Calculated properties

We ran PBEsol on TiBa₂O₃H [No. 71] and found that its cell volume per atom is 14.8 A^3/atom.
We ran r2SCAN+D3(BJ) on C6N4 [P21/c] (at 4 GPa) and found that its cell volume per atom is 12.3 A^3/atom.
When Sn₃In₂Pd₃ [No. 166] (at 20 GPa) is calculated with PET-OMAD-S (machine-learned potential), the cell volume per atom is 17.1 A^3/atom.
We ran r2SCAN on Y3ZnGa2 [I4/mmm] (+3% biaxial strain in the (001) plane) and found that its cell volume per atom is 23.3 A^3/atom.
When SnCd₂Cu₄SiS₂Se₆ [No. 8] (+3% uniaxial strain along [001]) is calculated with HSE06, the cell volume per atom is 23.1 A^3/atom.
When Cd₂SSe [No. 166] is calculated with HSE06, the cell volume per atom is 21.6 A^3/atom.
When MgCd2Hg2Te5 [I-4m2] is calculated with HSE06, the cell volume per atom is 35.0 A^3/atom.
We ran r2SCAN on Al₁₀WTi [No. 149] (+1% biaxial strain in the (0001) plane) (remark: doubtful) and found that its cell volume per atom is 15.7 A^3/atom.
When L12 SnNi₃ [No. 221] (+1.2% uniaxial strain along [001]) is calculated with MS-B86bl, the cell volume per atom is 12.6 A^3/atom. In the lab, unstrained SnNi3 (Pm-3m) shows a volume of 13.03 Å³/atom (diffraction).
When Pb5S2SeTe2 [I4mm] (+1% biaxial strain in the (110) plane) is calculated with MACE-MPA-0 (machine-learned potential), the cell volume per atom is 32.3 A^3/atom.
When Sc₆TeSe₄ [No. 12] is calculated with r2SCAN, the cell volume per atom is 22.1 A^3/atom.
When LuSr₂O₃F [No. 129] is calculated with PBEsol, the cell volume per atom is 16.2 A^3/atom.